{"formula": "HfTiGa2Sb2", "sg": "Imma", "xc": "DFT (r2SCAN)", "formation energy [eV/atom]": -0.3}
{"formula": "RuPd₅", "sg": "P6̄2m", "xc": "r2SCAN+rVV10", "calculated band gap [eV]": 0.0}
{"formula": "BeCdO₂", "sg": "I4̄2d", "case": "at 12 GPa", "xc": "DFT (r2SCAN)", "volume [Å³/atom]": 10}
{"formula": "Zr₂CuB₂", "sg": "Cmmm", "xc": "DFT-PBEsol", "lowest optical phonon at the zone centre (negative if imaginary) [cm⁻¹]": 162.4, "electron-phonon coupling constant λ": 0.410, "electrons' mean free path at 300 K [nm]": 6.029}
{"formula": "In₄GeSb₂Se", "sg": "I4̄2m", "case": "on the lattice of In4GeSb2Te", "xc": "PET-MAD-S 1.6+D3(BJ) (machine-learned potential)", "lowest optical phonon at the zone centre (negative if imaginary) [cm⁻¹]": 44.70}
{"formula": "TaPt", "sg": "Cmcm", "case": "+3% biaxial strain in the (010) plane", "xc": "DFT (r2SCAN)", "density of states within about 0.2 eV of the Fermi level [states/eV per atom]": 0.689, "mean Fermi velocity [10⁵ m/s]": 3.543, "energy relative to the unstrained cell [meV/atom]": 33.91, "mean in-plane stress, positive in tension [GPa]": 10.53}
{"formula": "NaLiBF₅", "sg": "C2/c", "xc": "DFT (r2SCAN)", "density [g/cm³]": 2.485, "mean distance to the nearest neighbour [Å]": 1.617, "lattice constant b [Å]": 7.807, "lattice constant c [Å]": 6.872, "β of the conventional cell [°]": 121.0, "mean distance from Na to its 6 nearest neighbours [Å]": 2.279}
{"formula": "NbMoS₃Se", "sg": "P3m1", "case": "-1.5% uniaxial strain along [11-20]", "xc": "r2SCAN+D3(BJ)", "density of states within about 0.2 eV of the Fermi level [states/eV per atom]": 0.470, "energy relative to the unstrained cell [meV/atom]": 2.415, "uniaxial stress, positive in tension [GPa]": -2.790}
{"formula": "CdPb3Ga4O10", "sg": "P1", "xc": "DFT (r2SCAN)", "bulk modulus [GPa]": 45}
{"formula": "Ba₂RuAgC", "sg": "P4/mmm", "xc": "MACE-MPA-0 (machine-learned potential)", "elastic constant C44 [GPa]": 9.27, "Poisson's ratio (Hill average)": 0.300, "longitudinal speed of sound in a polycrystal [km/s]": 3.477, "transverse speed of sound in a polycrystal [km/s]": 1.858, "elastic Debye temperature [K]": 205.0}
{"formula": "antiperovskite tetramanganese nitride", "case": "at 12 GPa", "measured": "Mn4N (Pm-3m) at ambient pressure: ordered moment = 3.9 μB (for Mn, corner Mn site)", "xc": "DFT (r2SCAN)", "density of states within about 0.2 eV of the Fermi level [states/eV per atom]": 0.765, "spin polarisation near the Fermi level [%]": 9.10, "largest spin moment on one atom [μB]": 3.789}
{"formula": "barium zirconate", "sg": "I4/mcm", "case": "-3% biaxial strain in the (001) plane", "xc": "DFT (r2SCAN)", "remark": "doubtful", "energy relative to the unstrained cell [meV/atom]": 26.50, "mean in-plane stress, positive in tension [GPa]": -9.760}
{"formula": "magnesium niobate", "sg": "C2/m", "measured": "MgNb2O6 (Pbcn): formation enthalpy = -2576 kJ/mol, or -2.966 eV/atom (powder, DSC heat of reaction of MgO with Nb2O5)", "xc": "r2SCAN+D3(BJ)", "remark": "doubtful: it includes the strain energy of another functional's geometry", "formation energy [eV/atom]": -2.9}
{"formula": "MnPt₂", "sg": "Immm", "xc": "PET-OMat-S (machine-learned potential)", "remark": "not the ground state", "bulk modulus [GPa]": 125}
{"formula": "Al4CuIr", "sg": "I422", "xc": "DFT-PBEsol", "bulk modulus [GPa]": 138}
{"formula": "Sr₂SiAl₇", "sg": "P4̄m2", "xc": "DFT (LDA)", "formation energy [eV/atom]": -0.2}
{"formula": "Fe5Ni", "sg": "P4/mmm", "xc": "r2SCAN-L", "remark": "not the ground state", "net magnetic moment [μB/atom]": 2.3}
{"formula": "Na2PdH6", "sg": "Fm-3m", "case": "+2% uniaxial strain along [001]", "xc": "r2SCAN+D3(BJ)", "volume [Å³/atom]": 10}
{"formula": "TaRuRhAl", "sg": "I4̄m2", "xc": "PET-OMAD-S (machine-learned potential)", "remark": "without LO-TO splitting", "highest zone-center phonon frequency [cm-1]": 303}
{"formula": "Pd₃Ag", "sg": "I4/mmm", "xc": "r2SCAN+D3(BJ)", "resistivity times mean free path, ρλ (along c) [10⁻¹⁶ Ω m²]": 10.02}
{"formula": "Hf₃CN₂", "sg": "Immm", "xc": "DFT (r2SCAN)", "density of states within about 0.2 eV of the Fermi level [states/eV per atom]": 0.245}
{"formula": "chalcopyrite copper indium sulfide", "measured": "band gap = 1.55 eV (chalcopyrite, direct)", "xc": "hybrid DFT (HSE06)", "calculated smallest direct gap [eV]": 1.228}
{"formula": "zirconium triselenide", "sg": "P2₁/m", "case": "+1.5% biaxial strain in the (001) plane", "measured": "unstrained ZrSe3 (P21/m): volume = 23.89 Å³/atom (diffraction)", "xc": "GFN1-xTB (tight binding)", "volume [Å³/atom]": 22}
{"formula": "CsGaH4", "sg": "F-43m", "xc": "DFT-PBEsol", "calculated band gap [eV]": 4.5}
{"formula": "ordered Zr₄Zn₀.₅Cd₀.₅Ga", "sg": "P422", "xc": "DFT (r2SCAN)", "calculated band gap [eV]": 0.0}
{"formula": "CaNiF6", "sg": "R-3", "xc": "PBEsol+U", "volume [Å³/atom]": 13}
{"formula": "BaP4", "sg": "P21/c", "xc": "SCAN0", "calculated band gap [eV]": 1.4}
{"formula": "Fe₅NiGa₂", "sg": "I4/mmm", "xc": "DFT-PBEsol", "net magnetic moment [μB/atom]": 1.5}
{"formula": "Na3VS3Se", "sg": "R3m", "xc": "DFT-PBEsol", "mean electron effective mass [m_e]": 2.88}
{"formula": "CaPd₂As₄", "sg": "I4/mmm", "xc": "DFT-PBEsol", "volume [Å³/atom]": 22}
{"formula": "RuAl₂", "sg": "I4/mmm", "xc": "DFT (LDA)", "volume [Å³/atom]": 13}
{"formula": "magnesium metavanadate", "sg": "C2/m", "case": "-2.4% biaxial strain in the (010) plane", "measured": "MgV2O6 (C2/m): a = 9.279, b = 3.502, c = 6.731 Å (powder, X-ray diffraction, on the paper's own axes)", "xc": "hybrid DFT (HSE06)", "lattice constant a [Å]": 9.720, "lattice constant b [Å]": 3.528, "lattice constant c [Å]": 6.766, "density [g/cm³]": 3.215, "mean distance to the nearest neighbour [Å]": 1.717, "shortest distance from V to its first shell of neighbours [Å]": 1.608}